First-principles data

## LaAs (F-43m)
PBE+D3 results
formation enthalpy: -1.05 eV per atom
experiment: LaAs (NaCl structure, Fm-3m): formation enthalpy = -73 kcal/mol

## HfZr$_{5}$N$_{6}$ (C2/m), (010)-plane biaxial strain: +1.5%
r2SCAN results
calculated bandgap energy: 0.00 eV

## Sr$_{2}$ZrSnO$_{6}$ (P4/mmm), at a pressure of 6 GPa
GW (G₀W₀@PBE) results
calculated bandgap energy: 4.45 eV

## Fe$_{2}$CoMn (Imm2)
PET-OMat-S (machine-learned potential) results
bulk modulus B$_{0}$: 186 GPa

## Hg4ZnS5 (R3m), -1.6% biaxial strain in the (10-10) plane
MACE-MPA-0 (machine-learned potential) results
strain-induced change in total energy: 3.054 meV/atom
average in-plane stress (tensile positive): -1.188 GPa

## CoNi$_{3}$Ge$_{2}$Si$_{2}$ (Pm), (001)-plane biaxial strain: +2.25%
LDA results
DOS within ~0.2 eV of E$_{F}$: 0.310 states/eV per atom

## ScGa3O6 (Cm)
GFN1-xTB (tight binding) results
atomic volume: 10.3 Å³/atom

## rock-salt sodium fluoride (Fm-3m), [110] axis strained uniaxially by +1%
PBE results
atomic volume: 13.0 Å³/atom
experiment: unstrained NaF (Fm-3m): volume = 12.49 Å³/atom (341 K, diffraction)

## MgCdSnGeO6 (R3)
GW (G₀W₀@PBE) results
calculated bandgap energy: 3.20 eV

## MnPS3 (C2/m), +0.5% biaxial strain in the (001) plane
rev-vdW-DF2 results
longest S bond length in the first coordination shell: 2.047 Å
relative change in the (001) interplanar spacing: -0.202 %

## InAgTi$_{2}$O$_{6}$ (I-42m)
MACE-MPA-0+D3(BJ) (machine-learned potential) results
atomic volume: 11.2 Å³/atom

## Gd$_{3}$Co$_{2}$Ni$_{7}$ (R-3m)
PBE+U results
formation enthalpy: -0.30 eV per atom

## MnFeC$_{2}$O$_{6}$ (R-3)
r2SCAN+rVV10 results
formation enthalpy: -1.62 eV per atom

## ScOBiS$_{2}$ (P4/nmm)
PBE+D3(BJ)-ATM results
atomic volume: 19.9 Å³/atom

## Mg3Zn4O7 (R3m)
SevenNet-l3i5 (machine-learned potential) results
modulus of rigidity (Hill average): 42.21 GPa
polycrystalline Young's modulus (Hill): 113.8 GPa
elastic modulus C$_{11}$: 200.8 GPa
elastic modulus C$_{12}$: 95.59 GPa
elastic modulus C$_{13}$: 79.20 GPa
elastic modulus C$_{33}$: 217.9 GPa

## Na$_{2}$TaNbO$_{6}$ (P4/mmm), (001) biaxial strain, ε$_{∥}$ = -4.5%, ε$_{⊥}$ = 0
PET-OMat-S (machine-learned potential) results
strain-induced change in total energy: 90.87 meV/atom
average in-plane stress (tensile positive): -28.78 GPa

## CdMg$_{4}$S$_{4}$Te (R3m), (0001)-plane biaxial strain: -2%
PET-OMAD-S+D3(BJ) (machine-learned potential) results
atomic volume: 23.4 Å³/atom

## ordered Mg$_{0.375}$Zn$_{0.625}$Te (Pm)
MACE-MPA-0+D3(BJ) (machine-learned potential) results
atomic volume: 30.2 Å³/atom

## Li$_{2}$VNbO$_{6}$ (R-3)
PBE+U results
remark: doubtful
hole effective mass m$_{h}$* harmonically averaged over directions: 0.776 m0

## AuInO$_{2}$ (P4mm)
PBE+D3(BJ) results
DOS within ~0.2 eV of E$_{F}$: 0.600 states/eV per atom
mean Fermi velocity ⟨v$_{F}$⟩: 2.222 10⁵ m/s

## L12 TaRh$_{3}$ (Pm-3m)
LAK results
formation enthalpy: -0.60 eV per atom

## Fe2PtNi (R3m)
PBEsol results
DOS within ~0.2 eV of E$_{F}$: 1.032 states/eV per atom
mean Fermi velocity ⟨v$_{F}$⟩: 2.813 10⁵ m/s
largest local spin magnetic moment μ$_{spin}$: 2.705 μB

## TaNbP2 (Imm2), +2% biaxial strain in the (001) plane
PET-OMAD-S (machine-learned potential) results
strain-induced change in total energy: 13.02 meV/atom
average in-plane stress (tensile positive): 6.720 GPa

## GeGa$_{2}$S$_{4}$ (R-3m), at a pressure of 2 GPa
rev-vdW-DF2 results
volume change: -3.982 %